Computed values

crystal & space group & system & experiment & method & remark & result \\
\hline
PS & #15 & - & - & DD-RSH-CAM & - & calculated E_g^dir 3.861 eV \\
Na3ClBr2 & #164 & at 0.5 GPa & - & HSE & - & calculated E_g^dir 5.558 eV \\
3R-silver aluminate & - & at 3 GPa & - & DFT-LDA & - & calculated E_g^dir 2.746 eV \\
HgCd3S2Se2 & #160 & +3.38% shear strain between [0001] and [11-20] & - & DD-r²SCANH & - & calculated E_g^dir 1.189 eV \\
SnCdMgS3 & #156 & on the lattice of MgPbSnS3 & - & GGA-PBEsol & - & calculated E_g^dir 1.077 eV \\
GaBNAs & #38 & on the lattice of AlBNAs & - & HSE06+D3(BJ) & - & calculated E_g^dir 2.603 eV \\
HgPbSeTe & #156 & on the lattice of CdHgSeTe & - & HSE & doubtful: a control may not isolate what it is meant to, or may not be quite as described & calculated E_g^dir 0.882 eV \\
CaAgGaSe2S & P1 & - & - & GW (G0W0@r²SCAN) & - & calculated E_g^dir 2.624 eV \\
AlK2H5 & #123 & - & - & DD-RSH-CAM & - & calculated E_g^dir 5.388 eV \\
HgTe & P3221 & +1% biaxial strain in the (11-20) plane & unstrained HgTe (zincblende, F-43m): band gap = 0.0 eV (298 K, zero-gap, direct) & HSE & - & calculated E_g^dir 1.588 eV; E(ε) − E(0) 0.270 meV/atom; ⟨σ_∥⟩ (tension positive) 0.173 GPa \\
Bi2GeO5 & #36 & +3% biaxial strain in the (001) plane & Bi2GeO5 (orthorhombic, Cmc21): optical gap = 3.35 eV (powder, nanostructure, from absorption edge near 370 nm, nanosheet microflowers, UV-vis diffuse reflectance) & rev-vdW-DF2 & - & calculated E_g^dir 2.584 eV \\
Pb5SrS6 & #12 & - & - & r²SCAN0 & - & calculated E_g^dir 2.354 eV \\
SO2 (sulfur dioxide) & #41 & - & - & HISS+SOC & - & calculated E_g^dir 5.676 eV \\
MgCd4Se5 & I-4m2 & - & - & N12-SX & - & calculated E_g^dir 1.875 eV \\
BiBaO2Br & #107 & on the lattice of BaBiO2I & - & GW (G0W0@r²SCAN) & - & calculated E_g^dir 3.453 eV \\
Al2BAs3 & P3m1 & - & - & HSE & - & calculated E_g^dir 1.213 eV \\
In5P4Sb & Cm & +2% uniaxial strain along [100] & - & HSE & - & calculated E_g^dir 0.611 eV; E(ε) − E(0) 3.383 meV/atom; uniaxial tensile stress (negative in compression) 1.984 GPa \\
RbTaAs2 & I-42d & - & - & HSEsol & - & calculated E_g^dir 0.854 eV \\
SnCdCu2Te4 & #121 & - & - & HSE & - & calculated E_g^dir 0.733 eV \\
Cu2SiSe3 & #44 & on the lattice of Cu2SiS3 & - & HSE12s & - & calculated E_g^dir 0.798 eV \\
Ca4PCl5 & C2/m & +2% uniaxial strain along [100] & - & HSE & - & calculated E_g^dir 2.850 eV \\
CdNa2STe & #156 & - & - & HSE & - & calculated E_g^dir 2.192 eV \\
wurtzite MgTe & P63mc & +4.5% shear strain between [11-20] and [1-100] & unstrained MgTe (β, wurtzite, P63mc): band gap = 3.49 eV (direct) & mTASK & - & calculated E_g^dir 5.274 eV \\
GaSr2O3H & #107 & - & - & DFT-LDA & - & calculated E_g^dir 2.924 eV \\
Sn3S2Se4 & #8 & +0.5% biaxial strain in the (001) plane & - & vdW-DF-C09 & - & calculated E_g^dir 0.790 eV \\
BiLi2NaI6 & #146 & - & - & TASK & - & calculated E_g^dir 3.736 eV \\
Cu3TaS3Te & R3m & +3.38% shear strain between [0001] and [1-100] & - & evGW0@PBEsol & doubtful: the step to a band edge, which was taken from another method's bands, may not hold here & calculated E_g^dir 3.074 eV \\
Bi2MgO6 & #162 & - & Bi2MgO6 (P42/mnm): optical gap = 1.61 eV (diffuse reflectance) & EV93 & - & calculated E_g^dir 0.693 eV \\
B2CS & #122 & - & - & HSE & - & calculated E_g^dir 2.217 eV \\
Sc3AlN4 & Pm-3m & +1.5% biaxial strain in the (001) plane & - & HSE12s & - & calculated E_g^dir 1.597 eV \\
CuRb5Sb2 & #166 & on the lattice of K5CuSb2 & - & HSE & - & calculated E_g^dir 1.990 eV \\
BiNbO4 (bismuth niobate) & #36 & +2% biaxial strain in the (001) plane & BiNbO4 (P-1): optical gap = 3.36 eV (at an unstated temperature, by diffuse reflectance, on a polycrystal) & mTASK & - & calculated E_g^dir 3.592 eV \\